Within rigid-ion Morse (force field), MgZnO₂ (magnesium zinc oxide) [P3m1, trigonal] is found to have a shear modulus (Hill average) of 34.36 GPa, a Young's modulus (Hill average) of 94.92 GPa and an energy relative to the Cmmm (form 1) structure of -26.16 meV/atom. In the lab, ZrO2 (P21/c) shows a bulk modulus of 159 GPa (powder, 298 K, synchrotron X-ray diffraction under hydrostatic pressure). Within GGA-PBEsol, rutile-type ZrO2 [P42/mnm] is found to have a bulk modulus of 210 GPa. Within revPBE, TiNaNBr [R3m, rhombohedral] is found to have a mean Fermi velocity of 1.659 10⁵ m/s and a largest spin moment on one atom of 0.920 μB. Within r2SCAN+D3(BJ), In2PAs [P-4m2] (remark: doubtful: it includes the strain energy of another functional's geometry) is found to have an energy of formation of -0.4 eV/atom. YGe2NbO8 [I-4] was studied in GGA-PBEsol, where its volume equals 11 Å³/atom. Within GGA-PBEsol, In2GaP3 [Imm2] is found to have a volume of 23 Å³/atom. the Pt-Ni-Al compound PtNi₅Al₂ [R3̄m, rhombohedral] (at 6 gigapascals) was studied in WC, where its density of states within about 0.2 eV of the Fermi level equals 0.749 states/eV per atom. Within PBE0@PBE, HfZr₃O₈ (hafnium zirconium oxide) [Amm2, orthorhombic] is found to have a calculated band gap of 6.9 eV. In experiments on LiNbO3 (R3c), the static permittivity is 28 (single crystal, 298 K, component along modulating field). Within GGA-PBE, LN (LiNbO₃) [R3m, rhombohedral] is found to have a static permittivity of 24. ZnBe₅Hg₃Cd₃S₁₂ [P31m, trigonal] was studied in HSE06@PBE, where its calculated band gap equals 1.8 eV. SbGaN2 [P3m1] was studied in PBE+D3(BJ), where its volume equals 16 Å³/atom. Within GGA-PBEsol, GaAl₅P₆ (gallium aluminum phosphide) [Cm, monoclinic] ((100) biaxial strain, ε_∥ = +3%, ε_⊥ = 0) is found to have a hole mass (harmonic mean over directions) of 0.312 m_e, an energy relative to the unstrained cell of 20.71 meV/atom and a mean in-plane stress, positive in tension of 5.150 GPa. Within optB88-vdW, SrPbRu₂O₆ (strontium lead ruthenium oxide) [I4̄2m, tetragonal] ((110) in-plane biaxial strain of +0.5%) is found to have a net moment of 0.3 μB/atom. Within PBE+D3(BJ), Mo₂Se₃Te [P3m1, trigonal] (P3m1 configuration, 24% heteroatomic pairs) is found to have an energy relative to the P3m1 order with 6% unlike pairs of 0.000 meV/atom. Al₄P₃As [Cm, monoclinic] was studied in PET-OMat-S (machine-learned potential), where its lowest optical phonon at the zone centre (negative if imaginary) equals 85.91 cm⁻¹. Within DFT-LDA, Mo₂WGeSi₅ [Cm, monoclinic] (uniaxially strained by -3.6% along [010]) is found to have a density of states within about 0.2 eV of the Fermi level of 0.105 states/eV per atom. As measured, AlAsO4 (trigonal, P3121) has a bulk modulus of 36 GPa. aluminium arsenate (AlAsO₄) [I4̄, tetragonal] was studied in GGA-PBEsol, where its bulk modulus equals 22 GPa. HfSiCSn [Pmm2, orthorhombic] (with the lattice vectors of GeSiCSn) was studied in GGA-PBE, where its density of states within about 0.2 eV of the Fermi level equals 0.716 states/eV per atom. the Au-Cu-Sn compound Au₂CuSn₃ [R3̄c, rhombohedral] was studied in GGA-PBEsol, where its lattice constant a equals 7.432 Å, its lattice constant c equals 15.98 Å, its density equals 10.60 g/cm³ and its mean distance to the nearest neighbour equals 2.685 Å. ZrMoSi (zirconium molybdenum silicide) [P6̄2m, hexagonal] was studied in r²SCAN, where its volume equals 17 Å³/atom. tetragonal tungstic oxide [P4/ncc, tetragonal] ((001) in-plane biaxial strain of +3.6%) was studied in GLLB-SC (remark: doubtful), where its hole mass (harmonic mean over directions) equals 1.955 m_e. HfTi3O8 [C222] (+0.75% uniaxial strain along [100]) was studied in DFT-LDA (remark: doubtful), where its hole mass (harmonic mean over directions) equals 2.215 m_e. Sn₃S₄Se₂ [Cm, monoclinic] was studied in HSE06+D3(BJ) (remark: doubtful: it includes the strain energy of another functional's geometry), where its energy relative to the C2/m order with 39% unlike pairs equals 0.756 meV/atom. Within rSCAN, NbSbI [P6̄m2, hexagonal] is found to have a density of states within about 0.2 eV of the Fermi level of 0.607 states/eV per atom.